ordered Sn$_{0.5}$Ge$_{0.5}$S$_{0.25}$Se$_{0.75}$ (space group #6), freestanding sheet, 2-layer-thick film | GLLB-SC | calculated band gap 0.48 eV
ordered W$_{0.5}$Mo$_{0.5}$S$_{2}$ (space group #59) | DFT-LDA | calculated band gap 0.75 eV [experimental value: W0.5Mo0.5S2 (alloy, P63/mmc): band gap 1.4 eV (photoluminescence at ambient conditions)]
zirconium silicon telluride (space group #129), (1 0 0)-oriented surface, 5.5 Å thick layer | DFT (PBEsol) | calculated band gap 0.00 eV
Ni$_{3}$Sn$_{3}$Bi (space group #8), (0 1 0)-oriented surface, 4.1 Å thick layer | DFT (PBEsol) | calculated band gap 0.00 eV
lithium iodide (space group #225), (1 1 0)-oriented surface, 4.3 Å thick layer | HSE06@PBE | calculated band gap 4.78 eV [experimental value: bulk LiI (Fm-3m): band gap 6.0 eV]
MgZnSiO4 (space group Imma) | DFT (r2SCAN) | calculated band gap 3.95 eV
L11 PtPd, (11$\bar{2}$0)-oriented surface, 7.0 Å thick layer | DFT-LDA | calculated band gap 0.00 eV
sulvanite-type copper niobium selenide | hybrid DFT (HSE06) | calculated band gap 2.27 eV [experimental value: band gap 2.14 eV (powder, optical absorption)]